Hg2SeTe (space group R3m), (11-20) surface, 11.2 Å film by HSEsol → theoretical Eg (direct) 0.887 eV
alpha-ClCs, (110) slab, 14.4 Å thick by HSE06@PBE → theoretical Eg (direct) 5.669 eV [experiment: bulk ClCs (Pm-3m): band gap = 8.3 eV]
α-H₂Mg, (100) slab, 20.1 Å thick by HSE06 → theoretical Eg (direct) 4.691 eV
ilmenite-type GeO₃Zn (space group R-3, no. 148), (11-20) slab, 10.0 Å thick by PBEsol (remark: doubtful: the cells may differ in a second way, such as a distortion that only some of them made, so their differences needn't come from the stated change) → theoretical Eg (direct) 1.879 eV